DFT results

## Bi₂Cd₂Ra in P-3m1, #164
DFT-PBEsol results
remark: without LO-TO splitting
highest optical phonon frequency at Γ: 113 1/cm

## MoCa₂O₅ in C2, #5, at p = 9 GPa
DFT-r2SCAN results
remark: without LO-TO splitting
highest optical phonon frequency at Γ: 837 1/cm

## GaAuTe₂ in I-42d, #122, constrained to the AuAlTe₂ lattice
DFT-r2SCAN results
remark: without LO-TO splitting
highest optical phonon frequency at Γ: 199 1/cm

## 1T-PtS₂ in P-3m1, #164, ε_biax = +3% in the (10-10) plane
optB88-vdW results
remark: without LO-TO splitting
highest optical phonon frequency at Γ: 323 1/cm
measured: PtS2 (P-3m1): highest zone-centre phonon = 343 cm⁻¹ (film, Raman)

## Cd2Zn2S3Se in Pmm2
Stillinger-Weber (force field) results
remark: without LO-TO splitting
highest optical phonon frequency at Γ: 443 1/cm

## RaLi₂GeSe₄ in I-42m, #121, biaxially strained by +1.6% in the (001) plane, cell otherwise fixed
DFT-PBEsol results
remark: without LO-TO splitting
highest optical phonon frequency at Γ: 280 1/cm

## CV2 in P-3m1, +3% uniaxial strain along [0001], other dimensions held
DFT-r2SCAN results
remark: without LO-TO splitting
highest optical phonon frequency at Γ: 669 1/cm

## VLiBeO₄ in I-4, #82
DFT-PBEsol results
remark: without LO-TO splitting
highest optical phonon frequency at Γ: 874 1/cm

## Ca2IrRhN2 in Pmmm, on the lattice of Sr2IrRhN2
DFT-r2SCAN results
remark: without LO-TO splitting
highest optical phonon frequency at Γ: 842 1/cm

## CoSi in Pnma, #62, biaxially strained by +2.4% in the (001) plane, cell otherwise fixed
GFN1-xTB (tight binding) results
remark: doubtful: it relaxed to a cell whose proportions differ from the given one's by over 8%; without LO-TO splitting
highest optical phonon frequency at Γ: 369 1/cm
measured: unstrained CoSi (B20 cubic, P213): highest zone-centre phonon = 423.4 cm⁻¹ (single crystal, 40 K, inelastic neutron scattering)

## WNa₂O₄ in I-42m, #121
DFT-PBEsol results
remark: without LO-TO splitting
highest optical phonon frequency at Γ: 923 1/cm
measured: WNa2O4 (cubic spinel, Fd-3m): highest zone-centre phonon = 930 cm⁻¹ (ceramic, Raman spectroscopy)

## GaSeBr in P21/m
DFT (LDA) results
remark: without LO-TO splitting
highest optical phonon frequency at Γ: 326 1/cm

## Ga₃GdO₆ in R3, #146, under uniaxial strain of -2.4% in the [0001] direction
DFT-PBEsol results
remark: without LO-TO splitting
highest optical phonon frequency at Γ: 678 1/cm

## Ga₂In₂AsSb₃ in P3m1, #156
DFT-r2SCAN results
remark: without LO-TO splitting
highest optical phonon frequency at Γ: 219 1/cm

## NiAu2 in I4/mmm
AM05 results
remark: without LO-TO splitting
highest optical phonon frequency at Γ: 220 1/cm

## PtScMg in I4mm, #107, constrained to the MgScNi lattice
DFT-r2SCAN results
remark: without LO-TO splitting
highest optical phonon frequency at Γ: 314 1/cm

## Ba4SiP in P4/mmm
DFT-HSE06 results
remark: without LO-TO splitting
highest optical phonon frequency at Γ: 212 1/cm

## GaFeIrSc in F-43m, #216
DFT-HSE06 results
remark: doubtful: the run may have ended in a false, metastable or unconverged electronic or spin state; without LO-TO splitting
highest optical phonon frequency at Γ: 295 1/cm

## ilmenite-type TiZnO₃ in R-3, #148, under uniaxial strain of +1.5% in the [0001] direction
r2SCAN+D3(BJ)-ATM results
remark: without LO-TO splitting
highest optical phonon frequency at Γ: 707 1/cm

## LuFrTe₂ in P6₃/mmc, #194
DFT-HSE06 results
remark: without LO-TO splitting
highest optical phonon frequency at Γ: 155 1/cm

## WZn₃N₄ in I-42m, #121
DFT-HSE06 results
remark: without LO-TO splitting
highest optical phonon frequency at Γ: 916 1/cm

## TiLi₂F₆ in P-31m, #162, +2.25% shear deformation between [0001] and [1-100]
DFT-PBEsol results
remark: without LO-TO splitting
highest optical phonon frequency at Γ: 592 1/cm

## Hg5SSeTe3 in R3m
DFT-r2SCAN results
remark: without LO-TO splitting
highest optical phonon frequency at Γ: 240 1/cm

## BaP in C2/m
PET-OMAD-S (machine-learned potential) results
remark: without LO-TO splitting
highest optical phonon frequency at Γ: 412 1/cm

## V7Cr in I4/mmm
DFT-r2SCAN results
remark: without LO-TO splitting
highest optical phonon frequency at Γ: 285 1/cm

## In₂Sc₂S in R-3m, #166, under uniaxial strain of -0.5% in the [11-20] direction
DFT-r2SCAN results
remark: without LO-TO splitting
highest optical phonon frequency at Γ: 360 1/cm

## AlRbPH in P6₃mc, #186, ε_biax = -1.5% in the (0001) plane
DFT (LDA) results
remark: without LO-TO splitting
highest optical phonon frequency at Γ: 1689 1/cm

## CaB₂HfO₆ in R-3c, #167
DFT-r2SCAN results
remark: without LO-TO splitting
highest optical phonon frequency at Γ: 1253 1/cm

## Mg4IrCuGe2 in P-6m2
MACE-MPA-0 (machine-learned potential) results
remark: without LO-TO splitting
highest optical phonon frequency at Γ: 318 1/cm

## Al₂B₄N₃P₃ in C222, #21
DFT-r2SCAN results
remark: without LO-TO splitting
highest optical phonon frequency at Γ: 899 1/cm

## PdCoSi in F-43m, #216
DFT-r2SCAN results
remark: without LO-TO splitting
highest optical phonon frequency at Γ: 376 1/cm

## MoHfSi₂C₄ in P3m1, #156, biaxially strained by +2% in the (0001) plane, cell otherwise fixed
DFT-PBEsol results
remark: without LO-TO splitting
highest optical phonon frequency at Γ: 849 1/cm